HSE06 predicts that La2ZrS5 in Pnma has a calculated band gap of 1.86 eV. r2SCAN+D3 predicts that nine-layer rhombohedral BaRuO3 has a calculated band gap of 0.00 eV. When ScPO4 (I41/amd) is measured, the optical gap is 7.5 eV (powder, exciton peak in VUV luminescence excitation spectrum). RPBE predicts that zircon-type ScPO4 in I41/amd has a calculated band gap of 4.41 eV. Experiment gives NaAsS2 (P21/c) a band gap of 2.23 eV. vdW-DF3-opt2 gives NaAsS2 in P21/c a calculated band gap of 1.21 eV. In the lab, InSb2S4Cl (C2/m) shows a band gap of 1.8 eV (UV-vis diffuse reflectance). r2SCANh gives InSb2S4Cl in C2/m, #12 (after r2SCAN+rVV10 structural relaxation) a calculated band gap of 2.25 eV. CAM-B3LYP predicts that orthorhombic HoCoO3 (r2SCAN+U relaxed structure) (remark: 4f levels left out) has a calculated band gap of 6.46 eV. G₀W₀@r2SCAN, plus r2SCAN's shift by spin-orbit coupling gives Ba2In2Se5 in Pbca (on the r2SCAN+rVV10 structure) a calculated band gap of 2.76 eV. In experiments on Ga2O3 (C2/m), the band gap is 4.9 eV (monoclinic). PBE gives beta-Ga2O3 in C2/m a calculated band gap of 1.98 eV. AM05 predicts that RbTbSe2 in R-3m (remark: 4f levels left out) has a calculated band gap of 1.85 eV. B3LYP predicts that Ca2Ge in Pnma, #62 (single point on the r2SCAN geometry) has a calculated band gap of 1.25 eV. DD-r2SCANH with spin-orbit coupling predicts that Rb2CuVS4 in Fddd, #70 (after r2SCAN+rVV10 structural relaxation) has a calculated band gap of 3.00 eV. Experimentally, EuS (Fm-3m) has an optical gap of 1.65 eV. HSE06 gives rock-salt EuS a calculated band gap of 0.75 eV. r²SCAN predicts that alpha-Na2B4O7 has a calculated band gap of 5.27 eV. In experiments on CsSnCl3 (Pm-3m), the optical gap is 2.83 eV (at room temperature, by diffuse reflectance, on a powder). HSE06 predicts that cubic CsSnCl3 (after r2SCAN+rVV10 structural relaxation) has a calculated band gap of 1.16 eV. QSGW predicts that RuIn3 in P4_2/mnm, #136 (single point on the r2SCAN geometry) has a calculated band gap of 0.34 eV. In the lab, Bi12GeO20 (I23) shows a band gap of 3.25 eV (optical). DD-r2SCANH with spin-orbit coupling predicts that sillenite Bi12GeO20 (single point on the r2SCAN geometry) has a calculated band gap of 3.76 eV. Experimentally, MgTiO3 (R-3) has a band gap of 3.7 eV (geikielite). HISS gives geikielite (MgTiO3) (single point on the r2SCAN geometry) a calculated band gap of 6.11 eV. HSE06+D3 gives CuMnO2 in C2/m a calculated band gap of 2.21 eV. In the lab, MnNiSb (F-43m) shows a band gap of 0 eV (C1_b half-Heusler, metallic, no gap). HLE17 predicts that half-Heusler MnNiSb (single point on the r2SCAN geometry) has a calculated band gap of 0.00 eV. Experiment gives CsYHgSe3 (Cmcm) a band gap of 2.54 eV (single crystal, (001) face, single-crystal optical absorption). PBE predicts that CsYHgSe3 in Cmcm, #63 has a calculated band gap of 1.39 eV. LAK gives MnGeP2 chalcopyrite a calculated band gap of 1.50 eV. HSE06 gives KInS2 in C2/c, #15 a calculated band gap of 3.20 eV. HSE06, corrected for spin-orbit coupling predicts that TlBiTe2 in R-3m has a calculated band gap of 0.00 eV. In experiments on CsErZnSe3 (Cmcm), the optical gap is 2.56 eV (for the face normal to the 10.9 Å axis, at an unstated temperature, by optical absorption, on a single crystal). r²SCAN gives CsErZnSe3 in Cmcm, #63 (remark: 4f levels left out) a calculated band gap of 2.66 eV. Experiment gives ZrSe3 (P21/m) an optical gap of 1.2 eV (ZrSe3 type, optical absorption). PBE gives ZrSe3 in P21/m a calculated band gap of 0.44 eV. In the lab, LaCuOTe (P4/nmm) shows a band gap of 2.4 eV (indirect). r²SCAN gives LaCuOTe in P4/nmm a calculated band gap of 1.48 eV. As measured, Ni3TeO6 (R3) has an optical gap of 2.6 eV (roughly, the onset of strong interband transitions, at 4.2 and 300 K, from optical transmittance, on a single crystal). r2SCAN+U, corrected for spin-orbit coupling predicts that Ni3TeO6 in R3 has a calculated band gap of 2.37 eV. PBE0 gives chalcanthite (CuSO4·5H2O) (after r2SCAN+rVV10 structural relaxation) a calculated band gap of 5.38 eV. In the lab, CaCl2 (Pnnm) shows a band gap of 10.5 eV (single crystal, XPS and quantum yield). HSE06 gives orthorhombic CaCl2 in Pnnm, #58 a calculated band gap of 6.89 eV. When PbSe (Fm-3m) is measured, the band gap is 0.26 eV (NaCl type, at L). HSE06 gives rock-salt PbSe in Fm-3m a calculated band gap of 0.77 eV. LAK gives Li2SiO3 in Cmc2_1, #36 (single point on the r2SCAN geometry) a calculated band gap of 6.21 eV. Measurements on MnI2 (P-3m1) find a band gap of 4.4 eV (film, 1 layer, scanning tunnelling microscopy and spectroscopy). G₀W₀@r2SCAN predicts that CdI2-type MnI2 (using the Hubbard-U-corrected r2SCAN-rVV10 structure) has a calculated band gap of 4.05 eV.